[HSE06] Ge3Si4 (R-3m, #166): calculated band gap = 0.0 eV
[DSH] BrSbSe (P6_3mc, #186): calculated band gap = 1.6 eV [experiment: BrSbSe (Pnma): band gap 1.92 eV (single crystal, photoconductivity spectrum)]
[HSE06] Rb2K2MgP2 (R-3m), on the lattice of Rb2K2CdP2: calculated band gap = 1.1 eV
[HSE06] AlSnV4 (I422, #97): calculated band gap = 0.0 eV
[HSE06] rhombohedral BN, at 4.5 GPa: calculated band gap = 5.2 eV [experiment: BN (3-layer polytype, R3m) at ambient pressure: optical gap 5.95 eV (8 K, micro-photoluminescence)]
[HSE06] AgO3Y (R-3c, #167): calculated band gap = 0.0 eV
[LDA] CdGaSbTe (R3m): calculated band gap = 0.0 eV
[DD-r2SCANH] La2MgO5Pb (Immm, #71): calculated band gap = 3.1 eV
[HISS] CdGe2MgRh8Zn4 (I4/mmm, #139): calculated band gap = 0.0 eV
[HSE06] Cd8SeTe7 (Pmm2, #25): calculated band gap = 1.4 eV
[WC] CoFeNiV (Pmmm, #47), on the lattice of VFeCoAg (remark: doubtful): calculated band gap = 0.0 eV
[HSE06] Pb4Se3SnTe2 (I4mm, #107), +2% biaxial strain in the (001) plane: calculated band gap = 0.8 eV